| formula | symmetry | theory | result | experiment |
|---|---|---|---|---|
| Fe3CoB4 | Pm | r2SCAN | largest spin moment within a sphere 2.12 μB | - |
| Sr3BiFe2O9 | P-3m1 | r²SCAN+U | largest spin moment within a sphere 3.72 μB | - |
| RbCo2ScBr8 | C2/m | r²SCAN+U+rVV10 | largest spin moment within a sphere 2.59 μB | - |
| Fe2O(PO4) | Pnma | r²SCAN+U | largest spin moment within a sphere 3.89 μB; mean spin splitting in the top 1 eV of filled states 0.005 eV; mean spin splitting in the bottom 1 eV of empty states 0.005 eV; best other order less best altermagnet 12 meV per magnetic atom | ordered moment = 4.22 μB (for Fe, the larger of two iron sites, at 12.1 K) |
| KCuF5 | Immm | r2SCAN | largest spin moment within a sphere 0.37 μB | - |
| La3MnGa3Ge2 | P-62m | r2SCAN | largest spin moment within a sphere 3.76 μB | - |
| MgFe2(PO4)2 | P1 | r²SCAN+U | largest spin moment within a sphere 3.46 μB | - |
| MnNi4Zn7 | P-1 | r2SCAN | largest spin moment within a sphere 3.62 μB | - |
| RbNpNbO6 | Imma | r²SCAN+U | largest spin moment within a sphere 1.05 μB; best other order less best altermagnet -1.4 meV per magnetic atom | - |
| Cs2Rh3S4 | Fmmm | r²SCAN+rVV10 | largest spin moment within a sphere 0.71 μB | - |
| La2MnNi3P4 | P-4m2 | r2SCAN | largest spin moment within a sphere 3.48 μB | - |
| Y5Sc4Al4 | C2/m | r2SCAN | largest spin moment within a sphere 0.23 μB | - |
| Cs2AgMoCl6 | R-3m | r²SCAN+U+rVV10 | largest spin moment within a sphere 2.17 μB | - |
| LiScPu2O8 | Cmmm | r²SCAN+U | largest spin moment within a sphere 2.00 μB | - |
| UCoB4 | Pbam | r2SCAN | largest spin moment within a sphere 1.52 μB; best other order less best altermagnet -24 meV per magnetic atom | - |
| half-Heusler URhSb | - | r2SCAN | largest spin moment within a sphere 1.93 μB | - |